## α-Ga4GeO8 in #12, (010) biaxial strain, ε = +2%
MACE-MPA-0 (machine-learned potential) results
mean atomic volume: 11.6 Å³/atom
experiment: unstrained Ga4GeO8 (C2/m): volume = 10.84 Å³/atom (diffraction)

## ordered Sn0.1875Si0.3125Ge0.5 in #8, Cm-ordered, unlike-pair fraction 50%
DFT (PBE) results
mean atomic volume: 24.7 Å³/atom

## zinc blende CdTe in #216, +1% uniaxial deformation along [111]
PET-OMAD-S+D3(BJ) (machine-learned potential) results
mean atomic volume: 33.1 Å³/atom
experiment: unstrained CdTe (F-43m): volume = 34.01 Å³/atom (diffraction)

## rock salt EuTe in #225
DFT (PBE) results
mean atomic volume: 34.6 Å³/atom
experiment: volume = 35.68 Å³/atom (diffraction)